When Au4H4SeS3 (space group Cm, No. 8) ((100) in-plane biaxial strain of -1.6%) is calculated with rVV10, the lowest zone-center optical phonon frequency (negative if imaginary) is 35.40 cm⁻¹.
When NaRuF6 (space group R-3, No. 148) is calculated with TASK, the magnetic moment per atom is 0.38 μB/atom.
When ZrO2 (space group Pca21, No. 29) ((010) in-plane biaxial strain of +1%) is calculated with r2SCAN (remark: without LO-TO splitting), the top zone-centre optical mode is 722 cm⁻¹. Experimentally, unstrained ZrO2 (monoclinic, P21/c) has a highest zone-centre phonon of 753 cm⁻¹ (powder, Raman spectroscopy).
When AgInRuH6 (space group P312, No. 149) is calculated with HSE06, the computed lowest direct band-gap energy E_dir is 2.761 eV.
We ran PBEsol on Ba3Sc2Cu2O5S2 (space group I4/mmm) (-2.25% uniaxial strain along [001]) (remark: without LO-TO splitting) and found that its top zone-centre optical mode is 724 cm⁻¹.
We ran PBEsol on ZnPt2In (space group Pmm2, No. 25) ((010) in-plane biaxial strain of +0.5%) and found that its electronic density of states near the Fermi level (within about 0.2 eV) is 0.271 states/eV per atom, its mean Fermi speed is 10.40 10⁵ m/s, its strain-induced change in total energy is 0.648 meV/atom and its average in-plane stress (tensile positive) is 1.190 GPa.
We ran PBEsol on MgCdVO4 (space group Cm, No. 8) and found that its cell volume per atom is 12.2 Å³ per atom.
We ran r2SCAN on BaSrSi4 (space group Immm, No. 71) and found that its electronic density of states near the Fermi level (within about 0.2 eV) is 0.477 states/eV per atom, its ħω_p (directional average) is 4.847 eV and its direction-averaged resistivity scaling figure of merit (ρ0λ) is 14.58 10⁻¹⁶ Ω m².
When LaSeF (space group R-3m, No. 166) is calculated with WC, the computed lowest direct band-gap energy E_dir is 2.497 eV. When LaSeF (P4/nmm) is measured, the band gap is 2.2 eV.
We ran BEEF-vdW on KB3S5 (space group P1, No. 1) (-2.4% uniaxial strain parallel to [010]) and found that its strain-induced change in total energy is 5.079 meV/atom and its uniaxial stress (tension positive) is -3.139 GPa.
When VSnS3Se (space group Pm, No. 6) is calculated with HSE06+D3(BJ), the cell volume per atom is 20.2 Å³ per atom.
We ran LDA on Ni2PbO4 (space group Fd-3m, No. 227) and found that its magnetic moment per atom is 0.39 μB/atom.
When Y4SeO3F4 (space group I4mm, No. 107) is calculated with HSE06+BSE, the real part of the complex refractive index at 589 nm with excitonic effects is 2.179.
We ran PET-MAD-S 1.6 (machine-learned potential) on B4AlPSb4 (space group R3m, No. 160) and found that its lowest zone-center optical phonon frequency (negative if imaginary) is 45.30 cm⁻¹.
When Zr2Ag3Ge (space group Pmm2, No. 25) is calculated with HSE06, the computed bandgap energy is 0.00 eV.
We ran PBEsol on LaCu2Ga2 (space group I4/mmm, No. 139) and found that its E_form is -0.45 eV per atom.
We ran SCAN+rVV10 on Pt3STe5 (space group R3, No. 146) and found that its cell volume per atom is 23.3 Å³ per atom.
When Cu2CdSnS2Se2 (space group Fmm2, No. 42) is calculated with PET-OMat-S (machine-learned potential), the lowest zone-center optical phonon frequency (negative if imaginary) is 49.79 cm⁻¹.
When TaV3Mo4 (space group Pmmm, No. 47) is calculated with PET-OMat-S (machine-learned potential), the G_Hill is 53.98 GPa, the VRH Young's modulus is 149.5 GPa, the Poisson's ratio (Voigt–Reuss–Hill average) is 0.385, the longitudinal wave velocity of the polycrystalline aggregate is 5.416 km s⁻¹, the S-wave velocity of the polycrystalline material is 2.341 km s⁻¹ and the ΘD (elastic) is 318.4 K.
When NbZr3Ti2N6 (space group P-3m1, No. 164) is calculated with vdW-DF-cx (remark: doubtful: it includes the strain energy of another functional's geometry), the E_form is -2.05 eV per atom.
We ran PET-OMAD-S (machine-learned potential) on SrPd3PtAg (space group R3m, No. 160) and found that its G_Hill is 47.15 GPa, its VRH Young's modulus is 125.6 GPa, its largest normal-mode wavenumber at the simulation cell's Brillouin-zone center is 268.5 cm⁻¹, its energy of mixing ΔE_mix (reference states: SrPd4Ag and SrPt4Ag, both in space group F-43m) is -3.593 meV/atom, its Poisson's ratio (Voigt–Reuss–Hill average) is 0.332 and its longitudinal wave velocity of the polycrystalline aggregate is 4.130 km s⁻¹.
We ran HSE06 on ZrNbAl4 (space group F-43m, No. 216) ((001) in-plane biaxial strain of +1%) and found that its cell volume per atom is 16.8 Å³ per atom.
We ran BEEF-vdW on TaSiGe (space group P3212, No. 153) and found that its E_form is -0.28 eV per atom.
We ran BEEF-vdW on ZrSc3Mo6Cr2 (space group R3m, No. 160) and found that its E_form is 0.01 eV per atom.